Calculated properties

crystal	symmetry	system	functional	result	measured
cubic cesium silver indium chloride	-	-	r2SCAN	ρ 4.013 g cm⁻³; avg. NN distance rNN 2.792 Å; lattice parameter a 10.51 Å; ⟨dNN⟩ (In site, 6-fold coordination) 2.539 Å	a = 10.481 Å (cubic double perovskite (elpasolite), powder XRD)
TaZr2NbN4	P-6m2	-	PBEsol	ρ 9.634 g cm⁻³; avg. NN distance rNN 2.212 Å; lattice parameter a 3.040 Å; c-axis length 11.03 Å; ⟨dNN⟩ (Ta site, 6-fold coordination) 2.190 Å	-
NaCl-type strontium sulfide	-	-	PBEsol	ρ 3.739 g cm⁻³; avg. NN distance rNN 2.984 Å; lattice parameter a 5.968 Å; ⟨dNN⟩ (Sr site, 6-fold coordination) 2.984 Å	density = 3.643 g/cm³, a = 6.02 Å (298 K)
magnesium iron chloride Mg₂FeCl₆	Fm3̄m, No. 225	-	r2SCAN	ρ 2.671 g cm⁻³; avg. NN distance rNN 2.542 Å; lattice parameter a 9.239 Å; mean first-shell distance ⟨R⟩ for the Cl site 2.334 Å	-
antifluorite sodium sulphide	Fm3̄m, No. 225	-1% (001) biaxial strain	PBEsol	ρ 1.917 g cm⁻³; avg. NN distance rNN 2.800 Å; min. S–1NN distance 2.800 Å; longest center-to-vertex distance in the S coordination polyhedron 2.800 Å; εzz (z normal to the (001) plane) 0.614 %	unstrained Na2S (Fm-3m): density = 1.856 g/cm³ (293 K)
TeS₃	R3̄c, No. 167	-	r2SCAN	ρ 4.302 g cm⁻³; avg. NN distance rNN 2.655 Å; lattice parameter a 6.704 Å; ⟨dNN⟩ (S site, 2-fold coordination) 2.655 Å	-
cesium potassium lanthanum sulfide Cs₂KLa₃S₆	C2/m, No. 12	-	PBEsol	ρ 4.125 g cm⁻³; avg. NN distance rNN 3.011 Å; lattice parameter a 7.408 Å; lattice parameter b 12.83 Å; c-axis length 8.125 Å; conventional-cell β 107.7 deg	-
Be₂AlRh₃ intermetallic	P3̄m1, No. 164	-	PBEsol	ρ 8.582 g cm⁻³; avg. NN distance rNN 2.420 Å; lattice parameter a 4.004 Å; c-axis length 4.928 Å; Be–neighbour distance averaged over the 8 closest atoms 2.449 Å; Al–neighbour distance averaged over the 8 closest atoms 2.471 Å	-
Nb	Im-3m	-	PBEsol	ρ 8.805 g cm⁻³; avg. NN distance rNN 2.834 Å; lattice parameter a 3.272 Å; Nb–neighbour distance averaged over the 8 closest atoms 2.834 Å	density = 8.6 g/cm³ (bcc, 293 K), a = 3.3 Å (293 K, X-ray diffraction)
lead tin sulfide Pb₂SnS₃	I4/mmm, No. 139	-	r2SCAN	ρ 6.698 g cm⁻³; avg. NN distance rNN 2.923 Å; lattice parameter a 4.190 Å; c-axis length 17.77 Å; ⟨dNN⟩ (S site, 6-fold coordination) 2.963 Å	-
WGeC2	P-4m2	-	r2SCAN	ρ 9.098 g cm⁻³; avg. NN distance rNN 2.026 Å; lattice parameter a 3.255 Å; c-axis length 4.831 Å; ⟨dNN⟩ (Ge site, 4-fold coordination) 2.028 Å	-
ceria (cerium dioxide)	-	+2% (001) biaxial strain	r2SCAN	ρ 6.921 g cm⁻³; avg. NN distance rNN 2.376 Å; min. O–1NN distance 2.376 Å; longest center-to-vertex distance in the O coordination polyhedron 2.376 Å; εzz (z normal to the (001) plane) -1.115 %	unstrained CeO2 (Fm-3m): density = 7.3 g/cm³ (given as specific gravity)
Li₃Cu intermetallic	Pm3̄m, No. 221	-	PBEsol	ρ 2.378 g cm⁻³; avg. NN distance rNN 2.751 Å; lattice parameter a 3.891 Å; ⟨dNN⟩ (Li site, 12-fold coordination) 2.751 Å	-
HfGeO₄ (hafnium germanate)	I4₁md, No. 109	-	PBEsol	ρ 7.963 g cm⁻³; avg. NN distance rNN 1.915 Å; lattice parameter a 6.542 Å; c-axis length 6.141 Å; Ge–neighbour distance averaged over the 6 closest atoms 1.934 Å; Hf–neighbour distance averaged over the 6 closest atoms 2.059 Å	-
A15 Ti3Hg	Pm-3n	-	PBEsol	ρ 8.511 g cm⁻³; avg. NN distance rNN 2.636 Å; lattice parameter a 5.121 Å; ⟨dNN⟩ (Hg site, 12-fold coordination) 2.863 Å	a = 5.189 Å (A15, gamma phase, listed for 540-760 C)
L10 CuPd	P4/mmm, No. 123	-	PBEsol	ρ 10.85 g cm⁻³; avg. NN distance rNN 2.566 Å; Pd–neighbour distance averaged over the 12 closest atoms 2.698 Å; Cu–neighbour distance averaged over the 12 closest atoms 2.698 Å	-
cubic diamond (carbon)	-	-	rev-vdW-DF2	ρ 3.500 g cm⁻³; avg. NN distance rNN 1.547 Å; lattice parameter a 3.572 Å; closest interatomic contact involving carbon 1.547 Å	density = 3.52 g/cm³ (diamond, natural), a = 3.56 Å (diamond, 298 K)
MoCu intermetallic	P4/nmm, No. 129	-	PBEsol	ρ 9.692 g cm⁻³; avg. NN distance rNN 2.552 Å; lattice parameter a 3.156 Å; c-axis length 5.488 Å; ⟨dNN⟩ (Mo site, 14-fold coordination) 2.806 Å	-
sodium lithium yttrium sulfide NaLi₂Y₃S₆	C2/m, No. 12	-	PBEsol	ρ 3.348 g cm⁻³; avg. NN distance rNN 2.703 Å; lattice parameter a 6.743 Å; lattice parameter b 11.68 Å; c-axis length 6.639 Å; conventional-cell β 109.8 deg	-
LiRuIn2	Fm-3m	-	PBEsol	ρ 8.447 g cm⁻³; avg. NN distance rNN 2.783 Å; lattice parameter a 6.427 Å; ⟨dNN⟩ (Ru site, 8-fold coordination) 2.783 Å	a = 6.439 Å (diffraction)
Ti₂NbCN₂	I4mm, No. 107	-	PBEsol	ρ 6.369 g cm⁻³; avg. NN distance rNN 2.101 Å; lattice parameter a 3.037 Å; c-axis length 12.93 Å; ⟨dNN⟩ (Ti site, 6-fold coordination) 2.147 Å	-
LiPd intermetallic	P6̄m2, No. 187	-	PBEsol	ρ 6.982 g cm⁻³; avg. NN distance rNN 2.607 Å; lattice parameter a 2.741 Å; c-axis length 4.143 Å; ⟨dNN⟩ (Pd site, 12-fold coordination) 2.674 Å	a = 2.767, c = 4.149 Å (diffraction)
AlCl₃ (aluminium chloride)	R3̄c, No. 167	-	PBEsol	ρ 2.774 g cm⁻³; avg. NN distance rNN 2.334 Å; lattice parameter a 5.899 Å; c-axis length 15.89 Å; ⟨dNN⟩ (Cl site, 2-fold coordination) 2.334 Å	AlCl3 (monoclinic, C2/m): density = 2.48 g/cm³ (calculated from crystal structure)
TiSi₃Ru₄	Im3̄m, No. 229	-	PBEsol	ρ 8.819 g cm⁻³; avg. NN distance rNN 2.541 Å; lattice parameter a 5.867 Å; Ti–neighbour distance averaged over the 8 closest atoms 2.541 Å; Si–neighbour distance averaged over the 8 closest atoms 2.541 Å	-